Calculated properties

NbTa₃Li₂Na₂O₁₂ (R3, No. 146) / LDA / calculated band gap E_g: 3.30 eV
indium telluride InTe (C2/m, No. 12), (010) slab, 4.5-Å-thick slab / HSEsol / calculated band gap E_g: 1.26 eV [lab value: bulk InTe (I4/mcm): band gap 0.22 eV (polycrystal, optical absorption)]
ordered GaTe₀.₇₅Se₀.₂₅, 2D sheet / HSE06@PBE / calculated band gap E_g: 2.05 eV
niobium tantalum oxide NbTa₂O₆ (P3̄m1, No. 164), (101̄0) slab, 6.3-Å-thick slab / r2SCAN / calculated band gap E_g: 0.00 eV
NaSrAs (P-62m) / PBE0@PBE / calculated band gap E_g: 2.29 eV
InBAs₂ (R3m, No. 160) / LDA / calculated band gap E_g: 0.00 eV
MoPt2-type Ni₂V(001) surface, 3.7-Å-thick slab / r2SCAN / calculated band gap E_g: 0.00 eV
vanadium manganese aluminum boride VMnAlB₂ (Amm2, No. 38), (010) slab, 5.8-Å-thick slab / PBEsol (remark: doubtful) / calculated band gap E_g: 0.00 eV
Pb₃SeTe₂(101̄0) surface (P3̄m1, No. 164), 15.5-Å-thick slab / LDA / calculated band gap E_g: 0.48 eV
ordered Sc₀.₆In₀.₄N(100) surface (C2/m, No. 12), 4.7-Å-thick slab / PBE / calculated band gap E_g: 0.00 eV
zirconium tantalum carbide Zr₃Ta₂C₅ (R3̄m, No. 166), (100) slab, 5.6-Å-thick slab / r2SCAN / calculated band gap E_g: 0.00 eV
β-Si₃N₄(0001) surface, 7.3-Å-thick slab / PBE+D3(BJ) / calculated band gap E_g: 1.95 eV [lab value: bulk Si3N4 (amorphous): band gap 5.0 eV (stoichiometric)]
Bi₂Cs₃Br₉ perovskite / HSE06@PBE / calculated band gap E_g: 3.11 eV [lab value: band gap 2.56 eV (undoped)]
ZnCdSe2 (R3m), (11-20) surface, 6.2 Å film / HSE06@PBE / calculated band gap E_g: 2.54 eV [lab value: bulk ZnCdSe2 (alloy, F-43m): band gap 2.1 eV (experimental value quoted from Adachi's 2009 compilation)]
In2TeSe (C2/m), sheet, 1 layer / r²SCAN+D3(BJ) / calculated band gap E_g: 1.73 eV
BiCrO3 (R32) / HSE03 / calculated band gap E_g: 1.93 eV [lab value: BiCrO3 (C2/c): band gap 2.7 eV (approximate value)]
Re-Fe compound ReFe₃ (P6₃/mmc, No. 194), (101̄1) slab, 8.8-Å-thick slab / LDA (remark: doubtful) / calculated band gap E_g: 0.00 eV
Zn₂Te₃O₈(001) surface (C2/c, No. 15), 11.5-Å-thick slab / HSE06@PBE / calculated band gap E_g: 4.81 eV [lab value: bulk Zn2Te3O8 (C2/c): band gap 3.75 eV (single crystal, optical absorption)]
scandium tantalum oxide ScTaO₄ (C2/m, No. 12), (001) slab, 6.5-Å-thick slab / PBEsol / calculated band gap E_g: 3.91 eV
t-Te(101̄1) surface, 11.6-Å-thick slab / HSE06+D3(BJ) / calculated band gap E_g: 0.00 eV [lab value: bulk Te (P3221): band gap 0.33 eV]
Al₂GaPAs₂(112̄0) surface (P3m1, No. 156), 5.9-Å-thick slab / HSE06@PBE / calculated band gap E_g: 0.95 eV
rock-salt SrSe (Fm-3m) / PBEsol / calculated band gap E_g: 2.15 eV [lab value: band gap 3.81 eV (NaCl structure, 2 K, indirect, X-Gamma)]
gallium arsenide GaAs, slab model of the (110) surface, roughly 8 Å in thickness, outermost As sites occupied by Sb / PBE / calculated band gap E_g: 0.47 eV
zinc-blende InP (F-43m), (110) surface, 8.4 Å film / PBE0@PBE / calculated band gap E_g: 2.45 eV [lab value: bulk InP (F-43m): band gap 1.34 eV (298 K)]